L11 CuPt [R-3m] (under uniaxial strain of +2% in the [0001] direction) was studied in LDA, where its average volume per atom equals 13.2 Å³/atom.
monoclinic AlCo6Ir2Ta3 [Cm] (pressurized to 3 GPa) was studied in PET-OMat-S (machine-learned potential), where its average volume per atom equals 13.2 Å³/atom.
tetragonal Na2K2OI2 [I4/mmm] (pressurized to 2 GPa) was studied in SevenNet-l3i5+D3(BJ) (machine-learned potential), where its average volume per atom equals 27.6 Å³/atom.
tetragonal Sr2Cs2Cl3Br3 [P-4m2] was studied in MACE-MPA-0 (machine-learned potential), where its average volume per atom equals 40.5 Å³/atom.
monoclinic CrMoSi2 [P21] was studied in r²SCAN, where its average volume per atom equals 13.2 Å³/atom.
Within MACE-MPA-0 (machine-learned potential), orthorhombic CuCd [Amm2] is found to have an average volume per atom of 17.8 Å³/atom.
Within r²SCAN, cubic ordered Sn0.125Si0.875 [P-43m] is found to have an average volume per atom of 21.7 Å³/atom.
Within PET-MAD-S 1.6 (machine-learned potential), cubic NbW [Pm-3m] (pressurized to 8 GPa) is found to have an average volume per atom of 16.2 Å³/atom.
orthorhombic ScB3N4 [Pmm2] was studied in PBE+D3(BJ), where its average volume per atom equals 10.0 Å³/atom.
trigonal ordered GaP0.25As0.75 [P3m1] was studied in revPBE, where its average volume per atom equals 23.7 Å³/atom.
tetragonal TaSbO5 [I4mm] (pressurized to 2.5 GPa) was studied in GGA-PBE, where its average volume per atom equals 18.6 Å³/atom.
hexagonal Ag5Ca [P6/mmm] was studied in AM05, where its average volume per atom equals 20.5 Å³/atom.
quartz (SiO2) [P3221] was studied in rigid-ion Morse (force field), where its average volume per atom equals 12.7 Å³/atom. Measurements on SiO2 (P3221) find a volume of 12.54 Å³/atom (diffraction).
cubic Ti2C was studied in PET-OMAD-S (machine-learned potential), where its average volume per atom equals 13.0 Å³/atom.
cubic NiKCsF6 [F-43m] was studied in PET-OMAD-S+D3(BJ) (machine-learned potential), where its average volume per atom equals 16.6 Å³/atom.
Within SevenNet-l3i5 (machine-learned potential), cubic ZrSi [Fm-3m] is found to have an average volume per atom of 19.9 Å³/atom. Measurements on ZrSi (Cmcm) find a volume of 17.49 Å³/atom (diffraction).
smithsonite (ZnCO3) [R-3c] (under uniaxial strain of +1.5% in the [1-100] direction) was studied in LDA, where its average volume per atom equals 9.1 Å³/atom. In the lab, unstrained ZnCO3 (R-3c) shows a volume of 9.39 Å³/atom (diffraction).
Ru2PtNi [Pmmm] was studied in PET-OMat-S (machine-learned potential), where its average volume per atom equals 13.6 Å³/atom.
LiAgSn2 [P-3m1] was studied in GGA-PBEsol, where its average volume per atom equals 22.8 Å³/atom.
hexagonal In2SrSbP [P63mc] (under uniaxial strain of +1% in the [0001] direction) was studied in PET-MAD-S 1.6 (machine-learned potential), where its average volume per atom equals 30.3 Å³/atom.
Within GGA-PBE, orthorhombic HgNi2Pr [Pnma] is found to have an average volume per atom of 19.6 Å³/atom.
Within GGA-PBEsol, rhombohedral ordered Mg3Sb1.5As0.5 [R-3m] (pressurized to 2 GPa) is found to have an average volume per atom of 26.2 Å³/atom.
WTiO4 [Imm2] was studied in GGA-PBEsol, where its average volume per atom equals 16.0 Å³/atom.
orthorhombic ZrHfCo4Si4 [Cmmm] was studied in r²SCAN, where its average volume per atom equals 13.2 Å³/atom.
Within rev-vdW-DF2, monoclinic MnPS3 [C2/m] ((001) biaxial strain, ε = +1.6%) is found to have an average volume per atom of 20.4 Å³/atom.
tetragonal Al2CoIr [P4/mmm] (under uniaxial strain of +1% in the [110] direction) was studied in GGA-PBEsol, where its average volume per atom equals 12.4 Å³/atom.
trigonal Ge3Hf2SnO9 [P3m1] was studied in MACE-MPA-0 (machine-learned potential), where its average volume per atom equals 14.4 Å³/atom.
tetragonal Ca4CI4 [I4/mmm] (pressurized to 4.5 GPa) was studied in r²SCAN+D3(BJ), where its average volume per atom equals 26.5 Å³/atom.
monoclinic ordered NiGe0.5Si0.5 [P21/c] was studied in GGA-PBE, where its average volume per atom equals 13.0 Å³/atom.
Within PET-MAD-S 1.6 (machine-learned potential), InSb is found to have an average volume per atom of 35.0 Å³/atom. Measurements on it find a volume of 33.85 Å³/atom (diffraction).
dhcp Al was studied in LDA, where its average volume per atom equals 15.7 Å³/atom. As measured, Al (Fm-3m) has a volume of 16.41 Å³/atom (diffraction).
hexagonal AlB2 [P6/mmm] ((0001) biaxial strain, ε = -4.5%) was studied in r²SCAN, where its average volume per atom equals 7.8 Å³/atom.